Computed values

[DFT-PBE] Fe (Im-3m), +0.8% biaxial strain in the (001) plane: magnetic moment = 2.09 μB/atom [measured: unstrained Fe (bcc, Im-3m): saturation moment per atom = 2.2 μB]
[PBE+D3(BJ)] CdSn2ZnO4 (P4mm), in the unit cell of MgSn2ZnO4: hole effective mass (harmonic mean over directions) = 0.545 m_0